When MgLaIrGe2 (I-4m2) (+3.6% uniaxial strain along [001]) is calculated with HSEsol, the DOS within ~0.2 eV of E_F is 0.315 states/eV per atom, the strain energy is 12.04 meV per atom and the uniaxial stress (+ tensile, − compressive) is 5.446 GPa. When S2 Te2 Y3 (C2/m) is calculated with MACE-MPA-0 (machine-learned potential), the volume is 30.2 Å³ per atom. When Mo1 Nb1 Se6 Ti1 (P3m1) is calculated with rVV10, the crystal density is 5.922 g/cc, the mean nearest-neighbour (NN) spacing is 2.602 Å, the lattice constant a is 3.465 Å, the c is 19.16 Å and the average nearest-neighbor distance at the 3-coordinate Se site is 2.603 Å. We ran r2SCAN+rVV10 on Hf1 Nb1 Se2 Te2 (C2/m) and found that its volume is 26.3 Å³ per atom. When Ga1 In7 N5 Sb3 (R3m) is calculated with PBEsol, the DOS within ~0.4 eV of E_F is 0.256 states/eV per atom. We ran r2SCANh on stannite Cu2CdSnS4 (I-42m) (+1% uniaxial strain along [100]) and found that its calculated smallest valence-to-conduction band gap at the same k-point is 1.028 eV. In experiments on unstrained Cu2CdSnS4 (tetragonal, I-42m), the band gap is 1.4 eV. When InAl2Sb3 (Imm2) is calculated with SevenNet-0+D3(BJ) (machine-learned potential), the Voigt–Reuss–Hill shear modulus is 14.47 GPa, the Hill Young's modulus E_H is 39.61 GPa, the polycrystalline Poisson's ratio ν (Hill average) is 0.368, the Vickers hardness (empirical model) is 2.186 GPa, the polycrystalline longitudinal sound velocity is 3.819 km s⁻¹ and the transverse acoustic velocity v_T in polycrystalline form is 1.743 km s⁻¹. We ran MACE-MPA-0 (machine-learned potential) on Al4 As4 Ga3 N3 (Imm2) (strained +4.5% in shear between [010] and [001]) (remark: doubtful: it relaxed to a cell whose proportions differ from the given one's by over 8%) and found that its strain energy is 4.579 meV per atom and its shearing stress (τ) is 1.891 GPa. We ran HISS on Co3 Mn1 Ni12 (P4/mmm) and found that its total magnetic moment per atom is 1.18 μ_B/atom. When Al2 Ca2 Te5 (P-3m1) is calculated with r2SCAN (remark: doubtful: it includes the strain energy of another functional's geometry), the E_f is -1.10 eV atom⁻¹. When Zr2SSe3 (Cm) is calculated with rVV10 (remark: doubtful: it relaxed to a cell whose proportions differ from the given one's by over 8%; without LO-TO splitting), the highest-frequency Γ mode without LO–TO splitting is 240 1/cm. When Mn4 Ta1 Ti3 (Fmmm) is calculated with SevenNet-0 (machine-learned potential), the E_f is -0.32 eV atom⁻¹. When Cl6 Si1 Zn1 (R-3) is calculated with PET-MAD-S 1.6 (machine-learned potential), the E_f is -1.12 eV atom⁻¹. When Co1 Pt1 Si2 Zr2 (C2/m) is calculated with r2SCAN, the average nearest-neighbor distance at the 10-coordinate Pt site is 2.723 Å. We ran PBEsol on Cd1 O5 Zn4 (I4/mmm) (+2% biaxial strain parallel to (001), zero out-of-plane strain) and found that its strain energy is 8.478 meV per atom and its average in-plane normal stress (+ tensile, − compressive) is 6.396 GPa. When C₇H₉NO₂S (P1) (2 GPa) is calculated with PET-OMAD-S+D3(BJ) (machine-learned potential), the volume is 8.3 Å³ per atom. Measurements on C7H9NO2S (P1) at ambient pressure find a volume of 10.14 Å³/atom (295 K, diffraction).